Simulation summary

crystal  space group  system  experiment  functional  remark  result
nickel orthosilicate spinel  -  alternating spin-up and spin-down (001) planes  Ni2SiO4 (spinel, Fd-3m): density = 5.351 g/cm³ (single crystal, 298 K)  PBE  -  theoretical density 5.163 g/cm3; mean nearest-neighbour (NN) spacing 1.795 Å
NaTlO  P6_3mc  under biaxial strain of -0.5% in the (0001) plane  -  PBE0@PBE  -  theoretical bandgap 2.4 eV
gamma-nickel  -  -  bulk modulus = 187.6 GPa (0 K)  PBEsol  -  bulk elastic modulus 227 GPa
ordered Sn0.5Ge0.5Sb2Te4  -  2D form, +1.6% in-plane uniaxial strain perpendicular to the shortest lattice vector  -  PBEsol+D3(BJ)+SOC  doubtful  work function 5.1 eV
TaNbN  P3m1  -  -  r²SCAN  -  volume 14 Å3/atom
InSbTe3  Immm  at 2 GPa  -  LDA  doubtful  D(E) averaged from about 0.2 eV below to about 0.2 eV above E_F 0.351 states/eV per atom
wurtzite InSb  P63mc  +1.5% shear strain between [0001] and [11-20]  -  PBEsol  -  strain energy per atom 0.385 meV/atom; shear stress 0.241 GPa
Zr5CN4  C2/m  -  -  MACE-MPA-0 (machine-learned potential)  without LO-TO splitting  maximum zone-center phonon frequency (no LO-TO splitting) 523 cm⁻¹